Calculated properties

We ran DFT (PBEsol) on PbSn2C3 (space group P3m1) and found that its lattice constant a is 3.606 Å and its cell parameter along the c axis is 8.839 Å.
We ran DFT (PBEsol) on In on the Li site (InLi) (site 1 of 2) in orthorhombic Li3Mg3Ag2 (space group Amm2, No. 38) (1 out of 12) and found that its lattice constant a is 4.801 Å, its b is 5.884 Å, its cell parameter along the c axis is 10.28 Å, its ⟨d⟩ from the doped site to its 12 NNs is 2.967 Å and its relative variation of the volume per atom is 0.647 %.
When InAlN2 (space group Pmn21) is calculated with DFT (PBE), the lattice constant a is 3.323 Å, the b is 5.899 Å and the cell parameter along the c axis is 5.337 Å.
When hexagonal MoTaS4 (space group P-6m2, No. 187) is calculated with rev-vdW-DF2, the lattice constant a is 3.246 Å and the cell parameter along the c axis is 12.24 Å.
When Ga substituting for Ge (next to 6 Co and 3 Ti) in Ti3Co3Ge2Si (space group P3) (1 in 6) is calculated with DFT (PBEsol), the lattice constant a is 6.020 Å, the cell parameter along the c axis is 3.745 Å, the ⟨d⟩ from the doped site to its 9 NNs is 2.478 Å and the relative variation of the volume per atom is 0.146 %.
When columbite titanium(IV) oxide is calculated with r2SCAN meta-GGA, the lattice constant a is 4.548 Å, the b is 5.513 Å and the cell parameter along the c axis is 4.907 Å. As measured, it has a = 4.531, b = 5.501, c = 4.906 Å (powder, on the paper's own axes).
When rhombohedral GaAlNAs (space group R3m, No. 160) is calculated with DFT (PBE), the lattice constant a is 3.549 Å and the cell parameter along the c axis is 18.25 Å.
When N on the B site (NB) in rhombohedral Sc3BIn (space group R-3m, No. 166) (1 out of 7) is calculated with DFT (PBEsol), the lattice constant a is 6.512 Å, the cell parameter along the c axis is 7.970 Å, the ⟨d⟩ from the doped site to its 6 NNs is 2.246 Å and the relative variation of the volume per atom is -2.171 %.
We ran DFT (PBEsol) on Bi on the Sn site (BiSn) in tetragonal Ba2TiSnO6 (space group P4mm, No. 99) (1 out of 4) and found that its lattice constant a is 5.755 Å, its cell parameter along the c axis is 4.182 Å, its ⟨d⟩ from the doped site to its 6 NNs is 2.178 Å and its relative variation of the volume per atom is 2.468 %.
We ran DFT (PBEsol) on Si on the Al site (SiAl) (site 1 of 2) in tetragonal AlBAs2 (space group P-4m2, No. 115) (16.7% Si doping) and found that its lattice constant a is 3.641 Å, its cell parameter along the c axis is 16.04 Å, its ⟨d⟩ from the doped site to its 4 NNs is 2.352 Å and its relative variation of the volume per atom is -1.098 %.
We ran DFT (PBE) on Ge on the P site (GeP) in rhombohedral Al2NP (space group R3m, No. 160) (14.3% Ge doping) and found that its lattice constant a is 3.440 Å, its cell parameter along the c axis is 17.83 Å, its ⟨d⟩ from the doped site to its 4 NNs is 2.372 Å and its relative variation of the volume per atom is -0.371 %.
When 3R-WS2 (space group R3m) is calculated with PBE+D3(BJ), the lattice constant a is 3.157 Å, the cell parameter along the c axis is 18.12 Å, the density is 7.894 g/cm3, the average distance from each atom to its closest neighbor is 2.407 Å and the mean interlayer spacing ⟨d⟩ is 6.041 Å. Experiment gives it a = 3.162, c = 18.35 Å (3R) and a density of 7.73 g/cm³ (3R).
When B2 CoFe is calculated with DFT (PBE), the lattice constant a is 2.842 Å. In experiments on it, a = 2.86 Å (wairauite).
We ran DFT-LDA on tetragonal LaAuSb2 (space group P4/nmm, No. 129) and found that its lattice constant a is 4.394 Å, its cell parameter along the c axis is 10.28 Å, its density is 9.695 g/cm3, its average distance from each atom to its closest neighbor is 2.991 Å and its minimum interatomic distance is 2.823 Å. Experimentally, LaAuSb2 (P4/nmm) has a = 4.436, c = 10.432 Å (diffraction).
We ran rVV10 on Sb substituting for W (site 2 of 4) in W4SeTe7 (space group P3m1) (1 in 12) and found that its lattice constant a is 3.622 Å, its cell parameter along the c axis is 28.12 Å, its ⟨d⟩ from the doped site to its 6 NNs is 2.991 Å and its relative variation of the volume per atom is 2.732 %.
When Zr on the Hf site (ZrHf) in tetragonal ordered Hf0.5Ti0.5N (space group P4/mmm, No. 123) (1 out of 8) is calculated with DFT (PBEsol), the lattice constant a is 3.097 Å, the cell parameter along the c axis is 4.370 Å, the ⟨d⟩ from the doped site to its 6 NNs is 2.211 Å and the relative variation of the volume per atom is 0.321 %.
We ran DFT-LDA on a two-dimensional crystal of Al2InGaTeSe3 and found that its lattice constant a is 3.833 Å, its b is 6.652 Å and its vertical distance between the top and bottom atoms is 5.109 Å.
When Bi substituting for Ta in TaMoS2Se2 (space group P-6m2) (1 in 4) is calculated with PBE+D3(BJ), the lattice constant a is 3.368 Å, the cell parameter along the c axis is 12.26 Å, the ⟨d⟩ from the doped site to its 6 NNs is 2.686 Å and the relative variation of the volume per atom is 4.492 %.
We ran r2SCAN meta-GGA on Ge3N4 (space group I-43d) and found that its lattice constant a is 6.806 Å.
We ran DFT (PBEsol) on Sb on the Te site (SbTe) (site 1 of 3) in monoclinic PtSeTe (space group Cm, No. 8) (1 out of 9) and found that its lattice constant a is 12.05 Å, its b is 3.904 Å, its cell parameter along the c axis is 8.492 Å, its ⟨d⟩ from the doped site to its 3 NNs is 2.665 Å and its relative variation of the volume per atom is 0.021 %.
When trigonal HfPtSe4 (space group P-3m1, No. 164) is calculated with rev-vdW-DF2, the lattice constant a is 3.737 Å and the cell parameter along the c axis is 11.52 Å.
When SnSi2CGe2 (space group Imm2) is calculated with DFT (PBEsol), the lattice constant a is 3.622 Å, the b is 3.845 Å, the cell parameter along the c axis is 16.48 Å, the density is 4.808 g/cm3, the average distance from each atom to its closest neighbor is 2.231 Å and the minimum interatomic distance is 2.033 Å.
We ran r2SCAN meta-GGA on Ga on the Sn site (GaSn) in orthorhombic SnSi3CGe3 (space group Pmm2, No. 25) (1 out of 4) and found that its lattice constant a is 3.612 Å, its b is 7.781 Å, its cell parameter along the c axis is 5.373 Å, its ⟨d⟩ from the doped site to its 4 NNs is 2.468 Å and its relative variation of the volume per atom is -2.483 %.
When rhombohedral zinc germanium dinitride (space group R3m, No. 160) is calculated with DFT (PBE), the lattice constant a is 3.224 Å and the cell parameter along the c axis is 15.97 Å.
When Pt on the Ir site (PtIr) in A15 Mo3Ir (12.5% Pt doping) is calculated with r2SCAN meta-GGA, the lattice constant a is 4.975 Å, the ⟨d⟩ from the doped site to its 12 NNs is 2.793 Å and the relative variation of the volume per atom is 0.088 %.
When InGaAl2O6 (space group R3) is calculated with DFT (PBEsol), the lattice constant a is 5.021 Å, the cell parameter along the c axis is 13.34 Å, the density is 5.720 g/cm3, the average distance from each atom to its closest neighbor is 1.911 Å and the average distance between Al and its 6 nearest neighbours is 1.935 Å.
When rhombohedral Li2TaNbO6 (space group R-3, No. 148) is calculated with DFT (PBEsol), the lattice constant a is 5.166 Å, the cell parameter along the c axis is 13.73 Å, the density is 6.025 g/cm3, the average distance from each atom to its closest neighbor is 1.982 Å and the minimum interatomic distance is 1.979 Å.
When In3GaSe4 (space group Cm) (under +1% of biaxial strain in the (10-10) plane) is calculated with rVV10, the lattice constant a is 7.030 Å, the b is 4.005 Å and the cell parameter along the c axis is 16.64 Å.
When rhombohedral MgZnSn2O6 (space group R3, No. 146) is calculated with DFT-LDA, the lattice constant a is 5.247 Å and the cell parameter along the c axis is 13.93 Å.
When Sr on the Rb site (SrRb) in tetragonal ordered Cs0.5Rb0.5Cl (space group P4/mmm, No. 123) (+2% biaxial strain in the (001) plane, 1/8 doping) is calculated with DFT (PBE), the lattice constant a is 4.185 Å, the cell parameter along the c axis is 8.217 Å, the ⟨d⟩ from the doped site to its 8 NNs is 3.236 Å and the relative variation of the volume per atom is 0.803 %.
When Bi3Sb (space group R3m) (under +1.5% of biaxial strain in the (0001) plane) is calculated with DFT (PBEsol), the lattice constant a is 4.546 Å and the cell parameter along the c axis is 22.61 Å.
We ran DFT (PBE) on tetragonal InAg3 (space group I4/mmm, No. 139) and found that its lattice constant a is 4.227 Å, its cell parameter along the c axis is 8.502 Å, its density is 9.585 g/cm3, its average distance from each atom to its closest neighbor is 2.989 Å and its minimum interatomic distance is 2.989 Å.